Simulation summary

Co2ZnGa4Ge (Pm, no. 6), (111) face, spin-restricted by r²SCAN+rVV10 => surface energy γ 1.24 J m⁻²
Zr3TlB5 (R-3m) by r²SCAN => calculated bandgap energy 0.00 eV
Ba8Bi8AtCl39 (P2, no. 3) by r²SCAN, without spin-orbit coupling, averaged at 300 K, over all directions => ⟨m_h*⟩ 1.01 m_0
monoclinic Y2O3 (C2/m, no. 12) by r²SCAN0 => volume 13.6 Å³ per atom; vs expt.: Y2O3 (Ia-3): volume = 14.87 Å³/atom (diffraction)
Tl2Ni2O7 (Fd-3m, no. 227) by r²SCAN => shear modulus G 99 GPa, elastic modulus 256 GPa
GaSCl (P3m1) by r²SCAN+rVV10 => formation enthalpy -1.09 eV atom⁻¹
NaTa4Ni20Cu4Te4 (P4/mmm, no. 123) by r²SCAN => volume 14.8 Å³ per atom
AcCl3 (P63/m, no. 176), (23-50) face by r²SCAN+rVV10 => surface energy γ 0.34 J m⁻²
URu2Si2 (I4/mmm, no. 139) by r²SCAN => ρ_calc 9.95 g/cm^3, energy relative to competing phases -127 meV atom⁻¹, atomization energy per atom 6.31 eV atom⁻¹, DOS at the Fermi level 0.49 per eV per atom; vs expt.: density = 10.1 g/cm³ (body-centred tetragonal)
Nb2Be17 (P63/mmc, no. 194) by r²SCAN => volume 8.9 Å³ per atom
Y6Al3O (Cmc21) by r²SCAN+rVV10 => ρ_calc 4.13 g/cm^3, energy relative to competing phases 89 meV atom⁻¹, atomization energy per atom 4.88 eV atom⁻¹, DOS at the Fermi level 0.68 per eV per atom
Hf19C12Te5 (P2/m, no. 10) by r²SCAN => shear modulus G 114 GPa, elastic modulus 280 GPa
α-Co2P2O7 (P21/c) by r²SCAN+U => volume 11.1 Å³ per atom; vs expt.: Co2P2O7 (C2/m): volume = 11.36 Å³/atom (298 K, diffraction)
Nb2Ge (Pnma, no. 62) by r²SCAN => bulk modulus 188 GPa
SrCuZnGaS4 (P31, no. 144) by HSEsol => volume 20.8 Å³ per atom
NiMoO4 (P-1, no. 2), (001) face by HSE06, as a correction to r²SCAN+U+rVV10 (remark: about 1.1 eV more on a face of like energy) => E_vac − E_VBM (HSE06) 7.33 eV, electron affinity χ of the lowest-energy surface calculated with HSE06 3.68 eV